| Crystal | Symmetry | Method | Mean atomic volume [Å³/atom] | experiment |
|---|---|---|---|---|
| tellurium-I | - | r²SCAN+rVV10 | 34.2 | volume 33.99 Å³/atom (diffraction) |
| tetragonal barium metatitanate | P4mm, No. 99 | r²SCANh | 12.9 | volume 12.81 Å³/atom (298 K, diffraction) |
| HfAu3 | Pmmn, No. 59 | PBE0 | 18.0 | - |
| cubic BaZrO3 | Pm-3m | PET-OMat (a learned potential that was trained on PBE), at its own relaxed structure and not DFT's | 15.2 | volume 14.73 Å³/atom (diffraction) |
| pyrochlore Cd2Re2O7 | - | HSE06 hybrid DFT | 12.1 | volume 12.13 Å³/atom (diffraction) |
| SiP2O7 (silicon diphosphate) | Pa-3, No. 205 | vdW-DF-cx | 11.3 | SiP2O7 (P21/c): volume 11.01 Å³/atom (diffraction) |
| Na2Ti2As2O | I4/mmm, No. 139 | BEEF-vdW | 18.4 | - |
| rocksalt lead monoselenide | - | r2SCAN meta-GGA | 29.4 | volume 28.71 Å³/atom (diffraction) |
| ZnB12O14(OH)10 | P21/c, No. 14 | BEEF-vdW | 9.4 | volume 8.94 Å³/atom (296 K, diffraction) |
| Ti5Ge3 | P63/mcm, No. 193 | revPBE+D3 | 15.2 | volume 16.06 Å³/atom (diffraction) |
| spinel sodium wolframate | - | optB88-vdW | 13.6 | volume 13.59 Å³/atom (298 K, diffraction) |
| Na2SO3 (disodium sulfite) | P-3, No. 147 | vdW-DF2 | 13.7 | volume 13.10 Å³/atom (diffraction) |
| klockmannite cupric selenide | - | optB86b-vdW | 20.1 | volume 19.31 Å³/atom (diffraction) |
| Heusler Ru2HfSn | Fm-3m | HSEsol | 15.9 | - |
| Ru2TiGe | Fm-3m, No. 225 | vdW-DF-cx | 13.6 | - |
| chalcostibite CuSbS2 | Pnma | optB86b-vdW | 20.7 | volume 20.69 Å³/atom (diffraction) |